Simulation summary

Calculations on Cs2SnCl6 (Fm-3m) with HSEsol yield a calculated electronic band gap of 3.79 eV. As measured, it has an optical gap of 4.89 eV (powder, diffuse reflectance).

With MS2, we obtain for SnPbS2 (P4/mmm) a calculated electronic band gap of 0.00 eV. In experiments on SnPbS2 (Pnma), the optical gap is 1.05 eV.

With HSE06@PBE, we obtain for a nanosheet of HfSnSe4 (C2/m) (1-layer) a calculated electronic band gap of 1.32 eV.

With PBE0@PBE, we obtain for In2AlP2Sb (Imm2) a calculated electronic band gap of 1.60 eV.

Calculations on CoSbS (P213) with PBE yield a calculated electronic band gap of 0.55 eV. When CoSbS (Pbca) is measured, the band gap is 0.69 eV (undoped, from high-temperature resistivity, Arrhenius fit of resistivity).

Calculations on Li2SiO3 (Cmc21) with mBJ yield a calculated electronic band gap of 7.55 eV.

With HSE06+D3(BJ), we obtain for K10Au2AsP3 (P3m1) a calculated electronic band gap of 1.19 eV.

With rev-vdW-DF2, we obtain for a nanosheet of Sc2Sb2S3Te3 (Cm) (2-layer) a calculated electronic band gap of 0.65 eV.

Calculations on Mo(111) surface (6.4 Å thick) with PBE yield a calculated electronic band gap of 0.00 eV. As measured, bulk Mo (Im-3m) has a band gap of 0 eV (a metal, no gap).

With PBEsol, we obtain for a nanosheet of Sn5GeSi6P12 a calculated electronic band gap of 1.25 eV.

With PBEsol0, we obtain for Na2CoAlO4 (C2/m) a calculated electronic band gap of 5.10 eV.

Calculations on LaTaO4 (P2/c) with PBEsol yield a calculated electronic band gap of 3.91 eV.

With HSE06, we obtain for the (10-10) surface of ScAl3O6 (P-3m1) (10.9 Å film) a calculated electronic band gap of 4.65 eV.

Calculations on ordered Mg0.2Zn0.8Te(11-20) surface (R3m) (4.3 Å thick) with WC yield a calculated electronic band gap of 2.32 eV.

Calculations on cubic perovskite SrTiO3 with GW (G0W0 from PBE) yield a calculated electronic band gap of 3.27 eV. Experiment gives it a band gap of 3.25 eV (perovskite, ellipsometry).

Calculations on CrBr2 (C2/m) with HSE06 (remark: not the ground state; doubtful: the step to a band edge, which was taken from another method's bands, may not hold here) yield a calculated electronic band gap of 2.61 eV.